trigonal VMn3In2C2 (P3m1); PET-OMat-S (machine-learned potential); lowest optical phonon at the zone centre (negative if imaginary): 66.13 cm⁻¹
hexagonal Ti2RhPtGa2 (P-6m2); r²SCAN; volume: 14.8 Å³ per atom
trigonal VSn2S5Se (P3m1); HISS; net magnetic moment: 0.11 μB per atom
SnGe (P63mc); r²SCAN; density of states within about 0.2 eV of the Fermi level: 0.017 states/eV per atom
tetragonal CoNiHg2 (P4/mmm); optB88-vdW; net magnetic moment: 0.22 μB per atom
trigonal Ga4NP2Sb (P3m1); HSE06; bulk modulus: 83 GPa
Pb2SnS3 (Immm), +1.5% biaxial strain in the (010) plane, other dimensions held; SG4; energy relative to the unstrained cell: 5.347 meV/atom; mean in-plane stress, positive in tension: 2.277 GPa
tetragonal HfRhAu2 (P4/mmm); HSE06; elastic Debye temperature: 228.8 K
trigonal AgCu3In2 (P3m1); PBEsol; bulk modulus: 97 GPa
hexagonal SrAg2Al3 (P6/mmm); PBEsol; lowest optical phonon at the zone centre (negative if imaginary): 97.55 cm⁻¹
tetragonal K6S2Se (I4/mmm); mTASK; calculated band gap: 6.54 eV
monoclinic ordered Hf0.5Ti0.5Se2 (P21); HSE06 (remark: doubtful: it includes the strain energy of another functional's geometry); energy of mixing from HfSe2 and TiSe2 in the P21/c structure: 13.34 meV/atom
trigonal Ca3Se2Te (P-3m1); LDA; mean electron effective mass: 0.35 electron masses
monoclinic AlNbO4, +3% uniaxial strain along [010]; PBE0+SOC; calculated smallest direct gap: 6.023 eV
hexagonal HfCuIn (P63mc); HSE06 (remark: without LO-TO splitting); highest zone-center phonon frequency: 211 cm⁻¹
orthorhombic La3PS2 (Immm); HSE06; bulk modulus: 83 GPa
trigonal Te4As3PI4 (P3m1); r2SCAN+D3(BJ); hole mass (harmonic mean over directions): 0.497 m_e; highest zone-centre vibration of the computed cell: 258.1 cm⁻¹; energy of mixing from TeAsI and TePI in the P3m1 structure: -0.737 meV/atom
tetragonal TiCu3Zn4 (P4/mmm); PBEsol; density of states within about 0.2 eV of the Fermi level: 0.510 states/eV per atom; shear modulus (Hill average): 50.55 GPa; Young's modulus (Hill average): 134.2 GPa; elastic constant C11: 189.8 GPa; elastic constant C12: 83.40 GPa; elastic constant C13: 117.3 GPa
GeSiO4 (I-4); PBEsol; volume: 15.5 Å³ per atom
Cd2SnHgS2Te2 (Cm); r²SCAN; mean distance from Hg to its 4 nearest neighbours: 2.723 Å; mean distance from Sn to its 4 nearest neighbours: 2.864 Å
Ca6Al2C (C2/m); HSE06 (remark: doubtful: it includes the strain energy of another functional's geometry); formation energy: 0.03 eV per atom
tetragonal Cs2K2Mg4Sb3As (I4mm); PBEsol; formation energy: -0.61 eV per atom
tetragonal NiCoS2 (P-4m2), +1% uniaxial strain along [100]; rVV10; lattice constant c: 4.878 Å; density: 4.516 g/cm³; mean distance to the nearest neighbour: 2.231 Å; shortest distance from S to its first shell of neighbours: 2.231 Å; longest distance from S to its first shell of neighbours: 2.235 Å; mean transverse strain: -0.355 %
hexagonal LuCo3B2 (P6/mmm); r²SCAN; volume: 10.4 Å³ per atom [observed: volume 10.77 Å³/atom (diffraction)]
trigonal ZrPbPtS6 (P3m1); r2SCAN+rVV10; mean electron effective mass: 0.57 electron masses
rhombohedral Cs2K2ZnSb2 (R-3m); LDA; bulk modulus: 16 GPa
orthorhombic ordered Ge0.25Sn0.625Si0.125 (Cmm2); HSE06; volume: 31.6 Å³ per atom
orthorhombic MgCd2Te3 (Cmc21), -0.75% uniaxial strain along [001]; HSE06; calculated smallest direct gap: 2.169 eV
tetragonal Pb2CuAuO4 (P4/mmm); mBEEF; density of states within about 0.2 eV of the Fermi level: 0.449 states/eV per atom
trigonal LaPtSbO6 (P312), +0.8% biaxial strain in the (0001) plane; HSE06; calculated band gap: 4.09 eV
Ga4AlP5 (Imm2); PBEsol; volume: 20.2 Å³ per atom
Sn2GeSi5 (P-42m); r²SCAN; volume: 23.8 Å³ per atom